First-principles data

Ag2CdGeSe3S [Cm] was studied in G0W0 with spin-orbit coupling, where its calculated VBM–CBM gap equals 1.04 eV.
MgZnSeS [P3m1, No. 156] was studied in r²SCAN+rVV10, where its shear modulus μ equals 23 GPa and its Young's modulus E equals 61 GPa.
Within HSE06, ZnHfN2 [P3m1, No. 156] (temperature: 300) is found to have a lattice thermal conductivity along the c axis at 300 K (BTE, HSE06) of 9.11 W m-1 K-1.
full-Heusler Co2FeAl was studied in r²SCAN, from the optical spectrum, where its Drude plasma frequency equals 5.74 eV.
Within r²SCAN+rVV10, CaCdSe2 [Pmn21, No. 31] is found to have a bulk modulus of 43 GPa.
Zr4SiC3 [P63/mmc] was studied in r2SCAN, where its average interband ε_2 from 800 to 2500 nm equals 22.3, its mean absorption cross section per unit volume of a small sphere in water at wavelengths from 700 to 1350 nm equals 5.31 μm² per μm³ and its mean absorption cross section per unit volume of a small sphere in water at wavelengths from 400 to 700 nm equals 16.1 μm² per μm³.
Within r2SCAN, Fe6Si2B [P-62m, No. 189] is found to have an enthalpy of formation of -0.27 eV/atom.
Within HSE06, NaSn3SbTe5 [R3m, No. 160] is found to have a calculated smallest direct gap of 0.36 eV, a mass density of 5.86 g/cc and a formation energy with respect to competing phases of 5 meV atom⁻¹.
Zn4V2O9 [P21, No. 4] was studied in r²SCAN+U, where its bulk modulus equals 111 GPa.
CdSb4Te7 [P-3m1, No. 164] was studied in HSE06, where its calculated smallest direct gap equals 0.53 eV and its calculated E_gap with SO coupling equals 0.13 eV.
wurtzite GaN was studied in HSE06 with spin-orbit coupling, where its m*_DOS,e (n side) equals 0.22 m₀ and its calculated excess of the smallest direct bandgap over the fundamental bandgap equals 0.00 eV.
Na2Mg5In3 [I4/mmm, No. 139] was studied in r²SCAN with the coupling to phonons, where its linear specific heat coefficient γ_el (r2SCAN, incl. any SOC correction) equals 8.59 mJ/(mol K²).
Within r2SCAN, Sc6ZnTe2 [P-62m, No. 189] is found to have a mean atomic volume of 22.3 A^3/atom.
NaGd2Te3 [Immm, No. 71] was studied in r2SCAN, where its bulk modulus equals 44 GPa.
Within r2SCAN, the (111) surface of SmAuSb2 [P4/nmm] is found to have a surface energy γ of 0.69 J/m^2.
LiLuTe2 [P3m1] (temperature: 300) was studied in Boltzmann equation in the hybrid HSE06, where its HSE06-BTE ⟨κ_l⟩ at 300 K equals 4.13 W m-1 K-1, its lattice contribution to the thermal conductivity at 300 K, minimized over direction (Boltzmann equation, HSE06 hybrid functional) equals 2.81 W m-1 K-1, its highest-to-lowest directional ratio of lattice thermal conductivity κ_l at 300 K obtained by solving the BTE with HSE06 equals 1.70 and its average fractional linewidth Γ/ω at T = 300 K from the HSE06 phonon BTE equals 1.89 %.
Within r²SCAN's bands fitted to HSE06's (with spin-orbit coupling), cubic Cs2AgBiCl6 is found to have a band gap used in the calculation (HSE06 with spin-orbit coupling) of 2.36 eV.
Sr3Rh2O7 [Ccce] was studied in r2SCAN, where its mean atomic volume equals 13.1 A^3/atom.
Within r2SCAN, CaCo2Si2 [I4/mmm, No. 139] is found to have a blueshift of the highest-frequency Raman-active mode under 1% linear compression of 13.4 cm⁻¹.
Cd2ZnS3 [Imm2, No. 44] was studied in a model fitted to full electron-phonon transport (PBEsol, on bands fitted to HSE06's, with spin-orbit coupling), where its highest direction-averaged hole power factor (PF), modeled by a fit to full matrix elements equals 9.6 μW/(cm K²).
Bi2Te3-type In2Te3 [R-3m] was studied in r²SCAN+rVV10, where its mean atomic volume equals 30.9 A^3/atom. In the lab, In2Te3 (F-43m) shows a volume of 35.18 Å³/atom (diffraction).
Fe7Pt6 [R-3m, No. 166] was studied in r²SCAN+DMFT at 600 K with a fixed double counting, where its sensitivity of the electrical resistivity to a factor-of-ten decrease in the assumed scattering rate equals 5 %, its S²σ (paramagnetic, DMFT, T = 600 K) equals 0.0 μW/(cm K²) and its paramagnetic DMFT electronic thermal conductivity at 600 K equals 15.9 W m-1 K-1.
kyawthuite (BiSbO4) was studied in AMSET without the carriers' screening of phonons (r²SCAN's bands fitted to HSE06's, with spin-orbit coupling), where its n-type carrier mobility at 900 K computed with AMSET equals 3 cm²/(V s), its n-type PF_max at 900 K calculated with AMSET equals 3.0 μW/(cm K²), its S (AMSET, n_e = 10¹⁹ cm⁻³, T = 900 K) equals -434 uV/K, its zT_max (n-type, 900 K, assumed κ_lat) equals 0.23, its second-best-axis μ_n at 900 K computed with AMSET equals 3 cm²/(V s) and its Fröhlich scattering rate for electrons in the pristine material at 900 K equals 627.8 per ps.
Within HSE06+D3, Nd2GeI2 [P-3m1, No. 164] (remark: 4f levels left out) is found to have a calculated smallest direct gap of 0.59 eV.